monoclinic Ba4AgP (P2/m) / PET-OMat-S (machine-learned potential) (remark: without LO-TO splitting) / highest zone-center phonon frequency 178 cm⁻¹
Nb6GaPt (Pm-3) / SevenNet-0 (machine-learned potential) (remark: without LO-TO splitting) / highest zone-center phonon frequency 185 cm⁻¹
Ba2SrSb2 (P-3m1) / PET-OMat-S (machine-learned potential) (remark: without LO-TO splitting) / highest zone-center phonon frequency 112 cm⁻¹
NdYIn2Al4 (P4/mmm) / r²SCAN (remark: without LO-TO splitting) / highest zone-center phonon frequency 265 cm⁻¹
cubic Ba2MgMnO6 (Fm-3m) / CHGNet 0.3.0 (machine-learned potential) (remark: without LO-TO splitting) / highest zone-center phonon frequency 529 cm⁻¹
cubic TiNb15 (Pm-3m) / PET-OMAD-S (machine-learned potential) (remark: without LO-TO splitting) / highest zone-center phonon frequency 219 cm⁻¹
ZnGeSe (P3m1) / GGA-PBEsol (remark: without LO-TO splitting) / highest zone-center phonon frequency 182 cm⁻¹
monoclinic C8H6Se2 (P21/c) / rVV10 (remark: without LO-TO splitting) / highest zone-center phonon frequency 3151 cm⁻¹
rhombohedral MnCr2SnO6 (R3) / rigid-ion Morse (force field) (remark: without LO-TO splitting) / highest zone-center phonon frequency 788 cm⁻¹
tetragonal FeIn3 (P42/mnm) / SevenNet-0 (machine-learned potential) (remark: doubtful: it relaxed to a cell whose proportions differ from the given one's by over 8%; without LO-TO splitting) / highest zone-center phonon frequency 271 cm⁻¹
tetragonal Mn2CoPd (P4/mmm) / GGA-PBEsol (remark: without LO-TO splitting) / highest zone-center phonon frequency 286 cm⁻¹
tetragonal CoPdSi (P4/nmm) / SevenNet-0 (machine-learned potential) (remark: without LO-TO splitting) / highest zone-center phonon frequency 376 cm⁻¹
orthorhombic V2TiMoS8 (Pmm2) / rVV10 (remark: without LO-TO splitting) / highest zone-center phonon frequency 400 cm⁻¹
rhombohedral CdSiCl6 (R-3) / SevenNet-0+D3(BJ) (machine-learned potential) (remark: without LO-TO splitting) / highest zone-center phonon frequency 420 cm⁻¹
trigonal Cs2TaBr6 (P-3m1) / MACE-MPA-0 (machine-learned potential) (remark: without LO-TO splitting) / highest zone-center phonon frequency 195 cm⁻¹
tetragonal Fe7Pd (I4/mmm) / GGA-PBEsol (remark: without LO-TO splitting) / highest zone-center phonon frequency 290 cm⁻¹
trigonal TlAlW2O8 (P-3m1) / MACE-MPA-0 (machine-learned potential) (remark: without LO-TO splitting) / highest zone-center phonon frequency 972 cm⁻¹
cubic ZnPtSn (F-43m) / HSE (remark: without LO-TO splitting) / highest zone-center phonon frequency 161 cm⁻¹
tetragonal Au2CuIn (P4/mmm) / GGA-PBEsol (remark: without LO-TO splitting) / highest zone-center phonon frequency 163 cm⁻¹
tetragonal K3SiH7 (P4/mbm) / SevenNet-l3i5 (machine-learned potential) (remark: without LO-TO splitting) / highest zone-center phonon frequency 1702 cm⁻¹
MnCu2Ga (Fm-3m), started as Fm-3m / GGA-PBEsol (remark: without LO-TO splitting) / highest zone-center phonon frequency 233 cm⁻¹
rhombohedral AgCu3S2 (R-3m) / PET-OMAD-S (machine-learned potential) (remark: without LO-TO splitting) / highest zone-center phonon frequency 226 cm⁻¹
tetragonal carbon diselenide (P42/mnm) / r²SCAN+D3(BJ) (remark: without LO-TO splitting) / highest zone-center phonon frequency 1304 cm⁻¹
Al2In4SbPAs4 (Cm) / GGA-PBEsol (remark: without LO-TO splitting) / highest zone-center phonon frequency 385 cm⁻¹
cubic cesium silver bismuth bromide, under biaxial strain of -1.2% in the (001) plane / GGA-PBEsol (remark: without LO-TO splitting) / highest zone-center phonon frequency 181 cm⁻¹ [measured: Cs2AgBiBr6 (Fm-3m): highest zone-centre phonon = 177 cm⁻¹ (by Raman spectroscopy, on a single crystal)]
orthorhombic LuScSi2 (Amm2) / GGA-PBEsol (remark: without LO-TO splitting) / highest zone-center phonon frequency 386 cm⁻¹
rhombohedral Ga2SeTe2 (R-3m) / r²SCAN+rVV10 (remark: doubtful: it relaxed to a cell whose proportions differ from the given one's by over 8%; without LO-TO splitting) / highest zone-center phonon frequency 175 cm⁻¹
cubic magnesium silicide / r²SCAN (remark: without LO-TO splitting) / highest zone-center phonon frequency 286 cm⁻¹ [measured: highest zone-centre phonon = 267 cm⁻¹ (at 300 K)]
tetragonal Os4Ni5 (I4/mmm) / GGA-PBEsol (remark: without LO-TO splitting) / highest zone-center phonon frequency 259 cm⁻¹
PbHg3S2Se2 (Fmm2) / r²SCAN (remark: without LO-TO splitting) / highest zone-center phonon frequency 253 cm⁻¹
rhombohedral HgZn4As3 (R-3m) / PET-OMAD-S (machine-learned potential) (remark: without LO-TO splitting) / highest zone-center phonon frequency 209 cm⁻¹
Pb2SeS (P-4m2) / SevenNet-0 (machine-learned potential) (remark: without LO-TO splitting) / highest zone-center phonon frequency 175 cm⁻¹